First-principles data

Sb2Sc in I4/mcm, no. 140; MACE-MPA-0 (machine-learned potential); elastic constant C44 28.77 GPa; Poisson's ratio (Voigt–Reuss–Hill average) 0.341; aggregate compressional wave velocity VP 4.061 km s⁻¹; polycrystalline transverse sound velocity 1.996 km s⁻¹; Debye temperature derived from elastic moduli 227.9 K
BaLi4Pt2 in I4/mmm, no. 139; MACE-MPA-0 (machine-learned potential) (remark: doubtful: the cell is unstable against strain in DFT); elastic constant C44 11.76 GPa; Poisson's ratio (Voigt–Reuss–Hill average) 0.406
CuGa5Y in P4/mmm, no. 123; MACE-MPA-0 (machine-learned potential); elastic constant C44 36.49 GPa; Poisson's ratio (Voigt–Reuss–Hill average) 0.274; aggregate compressional wave velocity VP 4.301 km s⁻¹; polycrystalline transverse sound velocity 2.401 km s⁻¹; Debye temperature derived from elastic moduli 301.6 K
AuMoZr2 in Fm-3m, no. 225; DFT-HSE06; elastic constant C44 62.54 GPa; Poisson's ratio (Voigt–Reuss–Hill average) 0.344; aggregate compressional wave velocity VP 4.715 km s⁻¹; polycrystalline transverse sound velocity 2.298 km s⁻¹; Debye temperature derived from elastic moduli 288.4 K
CaCd2Te4Zn in R3m, no. 160; HISS (remark: doubtful: the cell is unstable against strain in DFT); elastic constant C44 1.48 GPa; Poisson's ratio (Voigt–Reuss–Hill average) 0.418
TaMoW3 in I4mm; SevenNet-l3i5 (machine-learned potential); elastic constant C44 69.17 GPa; Poisson's ratio (Voigt–Reuss–Hill average) 0.386; aggregate compressional wave velocity VP 4.701 km s⁻¹; polycrystalline transverse sound velocity 2.028 km s⁻¹; Debye temperature derived from elastic moduli 268.4 K
Cr5Ga2Hf in P-4m2, no. 115; MACE-MPA-0 (machine-learned potential); elastic constant C44 80.35 GPa; Poisson's ratio (Voigt–Reuss–Hill average) 0.264; aggregate compressional wave velocity VP 5.582 km s⁻¹; polycrystalline transverse sound velocity 3.163 km s⁻¹; Debye temperature derived from elastic moduli 440.1 K
ordered Ta0.5Nb1.5CN in P3m1, no. 156; SevenNet-0 (machine-learned potential); elastic constant C44 92.65 GPa; Poisson's ratio (Voigt–Reuss–Hill average) 0.305; aggregate compressional wave velocity VP 6.824 km s⁻¹; polycrystalline transverse sound velocity 3.616 km s⁻¹; Debye temperature derived from elastic moduli 533.7 K
AgCuF6 in P312, no. 149; SevenNet-l3i5 (machine-learned potential); elastic constant C44 25.84 GPa; Poisson's ratio (Voigt–Reuss–Hill average) 0.334; aggregate compressional wave velocity VP 4.103 km s⁻¹; polycrystalline transverse sound velocity 2.047 km s⁻¹; Debye temperature derived from elastic moduli 292.0 K
At3CaRb in P63/mmc, no. 194; DFT-PBEsol; elastic constant C44 -4.21 GPa
GaIrLiNb in F-43m, no. 216; DFT-PBEsol; elastic constant C44 131.3 GPa; Poisson's ratio (Voigt–Reuss–Hill average) 0.295; aggregate compressional wave velocity VP 5.343 km s⁻¹; polycrystalline transverse sound velocity 2.881 km s⁻¹; Debye temperature derived from elastic moduli 396.0 K
Al2HfZn3 in P4/mmm, no. 123; PET-MAD-S 1.6 (machine-learned potential); elastic constant C44 81.10 GPa; Poisson's ratio (Voigt–Reuss–Hill average) 0.356
ordered Ga0.5Al0.5Sb in R3m, no. 160; PET-OMAD-S (machine-learned potential); elastic constant C44 20.51 GPa; Poisson's ratio (Voigt–Reuss–Hill average) 0.269; Vickers hardness HV from an empirical formula 3.848 GPa; aggregate compressional wave velocity VP 4.079 km s⁻¹; polycrystalline transverse sound velocity 2.295 km s⁻¹; Debye temperature derived from elastic moduli 246.9 K [measured: Ga0.5Al0.5Sb (alloy, F-43m): Knoop hardness 335 kgf/mm², or 3.29 GPa (polycrystal)]
Al2Se5 in I4/m; PET-MAD-S 1.6 (machine-learned potential); elastic constant C44 20.13 GPa; Poisson's ratio (Voigt–Reuss–Hill average) 0.155; aggregate compressional wave velocity VP 3.620 km s⁻¹; polycrystalline transverse sound velocity 2.313 km s⁻¹; Debye temperature derived from elastic moduli 257.7 K
GaAlPSb in P3m1; PET-OMat-S (machine-learned potential); elastic constant C44 23.99 GPa; Poisson's ratio (Voigt–Reuss–Hill average) 0.272; Vickers hardness HV from an empirical formula 4.714 GPa; aggregate compressional wave velocity VP 4.918 km s⁻¹; polycrystalline transverse sound velocity 2.752 km s⁻¹; Debye temperature derived from elastic moduli 311.4 K
Ni6InSb in P-6m2; PET-OMat-S (machine-learned potential); elastic constant C44 43.52 GPa; Poisson's ratio (Voigt–Reuss–Hill average) 0.342; aggregate compressional wave velocity VP 4.935 km s⁻¹; polycrystalline transverse sound velocity 2.417 km s⁻¹; Debye temperature derived from elastic moduli 344.6 K
ordered In0.2Ga0.8P0.6As0.4 in I-4m2, no. 119; PET-MAD-S 1.6 (machine-learned potential); elastic constant C44 53.65 GPa; Poisson's ratio (Voigt–Reuss–Hill average) 0.248; Vickers hardness HV from an empirical formula 6.374 GPa; aggregate compressional wave velocity VP 5.151 km s⁻¹; polycrystalline transverse sound velocity 2.980 km s⁻¹; Debye temperature derived from elastic moduli 350.2 K
AlAs5B4 in R3m, no. 160; PET-MAD-S 1.6 (machine-learned potential); elastic constant C44 78.17 GPa; Poisson's ratio (Voigt–Reuss–Hill average) 0.183; Vickers hardness HV from an empirical formula 13.24 GPa; aggregate compressional wave velocity VP 6.847 km s⁻¹; polycrystalline transverse sound velocity 4.267 km s⁻¹; Debye temperature derived from elastic moduli 563.5 K
Cd5SnS5Te in P3m1; DFT-HSE06; elastic constant C44 1.55 GPa; Poisson's ratio (Voigt–Reuss–Hill average) 0.439; aggregate compressional wave velocity VP 3.665 km s⁻¹; polycrystalline transverse sound velocity 1.210 km s⁻¹; Debye temperature derived from elastic moduli 145.2 K
Mg2HgZn2Te5 in R3m; PET-OMat-S (machine-learned potential); elastic constant C44 12.40 GPa; Poisson's ratio (Voigt–Reuss–Hill average) 0.324; aggregate compressional wave velocity VP 3.298 km s⁻¹; polycrystalline transverse sound velocity 1.684 km s⁻¹; Debye temperature derived from elastic moduli 175.2 K
Co2Ir3Ti3 in P-62m, no. 189; DFT-PBEsol; elastic constant C44 71.73 GPa; Poisson's ratio (Voigt–Reuss–Hill average) 0.344; aggregate compressional wave velocity VP 5.303 km s⁻¹; polycrystalline transverse sound velocity 2.587 km s⁻¹; Debye temperature derived from elastic moduli 363.9 K
Hf2TiGeC4 in P3m1; MACE-MPA-0+D3(BJ) (machine-learned potential) (remark: doubtful: it relaxed to a cell whose proportions differ from the given one's by over 8%); elastic constant C44 47.31 GPa; Poisson's ratio (Voigt–Reuss–Hill average) 0.373; aggregate compressional wave velocity VP 4.733 km s⁻¹; polycrystalline transverse sound velocity 2.129 km s⁻¹; Debye temperature derived from elastic moduli 298.9 K
Ga5P3AsSb in R3m; MACE-MPA-0 (machine-learned potential); elastic constant C44 32.16 GPa; Poisson's ratio (Voigt–Reuss–Hill average) 0.282; Vickers hardness HV from an empirical formula 5.257 GPa; aggregate compressional wave velocity VP 4.994 km s⁻¹; polycrystalline transverse sound velocity 2.750 km s⁻¹; Debye temperature derived from elastic moduli 320.8 K
Mg3TiAg4 in P4/mmm; MACE-MPA-0 (machine-learned potential); elastic constant C44 43.22 GPa; Poisson's ratio (Voigt–Reuss–Hill average) 0.319; aggregate compressional wave velocity VP 3.961 km s⁻¹; polycrystalline transverse sound velocity 2.043 km s⁻¹; Debye temperature derived from elastic moduli 257.6 K
KNbS2 in P-6m2, no. 187; MACE-MPA-0+D3(BJ) (machine-learned potential); elastic constant C44 46.03 GPa; Poisson's ratio (Voigt–Reuss–Hill average) 0.261; aggregate compressional wave velocity VP 6.231 km s⁻¹; polycrystalline transverse sound velocity 3.545 km s⁻¹; Debye temperature derived from elastic moduli 434.6 K
CdGa4Sb4Se in R3m, no. 160; DFT-PBEsol; elastic constant C44 23.83 GPa; Poisson's ratio (Voigt–Reuss–Hill average) 0.272; aggregate compressional wave velocity VP 3.967 km s⁻¹; polycrystalline transverse sound velocity 2.222 km s⁻¹; Debye temperature derived from elastic moduli 241.1 K
BaY2O4 (barium yttrium oxide) in Fd-3m, no. 227; DFT-PBEsol; elastic constant C44 47.82 GPa; Poisson's ratio (Voigt–Reuss–Hill average) 0.364; aggregate compressional wave velocity VP 5.500 km s⁻¹; polycrystalline transverse sound velocity 2.546 km s⁻¹; Debye temperature derived from elastic moduli 330.6 K
MgSbSr in I4/mmm, no. 139; DFT-HSE06; elastic constant C44 24.39 GPa; Poisson's ratio (Voigt–Reuss–Hill average) 0.218; aggregate compressional wave velocity VP 4.225 km s⁻¹; polycrystalline transverse sound velocity 2.538 km s⁻¹; Debye temperature derived from elastic moduli 270.1 K
Au3W2Zn in P4/mmm, no. 123; PET-OMat-S (machine-learned potential); elastic constant C44 67.19 GPa; Poisson's ratio (Voigt–Reuss–Hill average) 0.383; aggregate compressional wave velocity VP 3.637 km s⁻¹; polycrystalline transverse sound velocity 1.586 km s⁻¹; Debye temperature derived from elastic moduli 209.7 K
Al2Ru in I4/mmm, no. 139; PET-OMAD-S (machine-learned potential); elastic constant C44 146.8 GPa; Poisson's ratio (Voigt–Reuss–Hill average) 0.231; aggregate compressional wave velocity VP 7.039 km s⁻¹; polycrystalline transverse sound velocity 4.163 km s⁻¹; Debye temperature derived from elastic moduli 574.3 K [measured: Al2Ru (orthorhombic TiSi2 type, Fddd): Debye temperature 520 K (ceramic, from elastic constants, ultrasonic pulse echo)]
AgBaSi3 in I4mm, no. 107; SevenNet-0 (machine-learned potential); elastic constant C44 15.54 GPa; Poisson's ratio (Voigt–Reuss–Hill average) 0.407; aggregate compressional wave velocity VP 4.032 km s⁻¹; polycrystalline transverse sound velocity 1.597 km s⁻¹; Debye temperature derived from elastic moduli 193.8 K
ordered Hf0.5Zr1.5Pd in P4mm, no. 99; SevenNet-0 (machine-learned potential); elastic constant C44 18.96 GPa; Poisson's ratio (Voigt–Reuss–Hill average) 0.420; aggregate compressional wave velocity VP 4.139 km s⁻¹; polycrystalline transverse sound velocity 1.540 km s⁻¹; Debye temperature derived from elastic moduli 191.3 K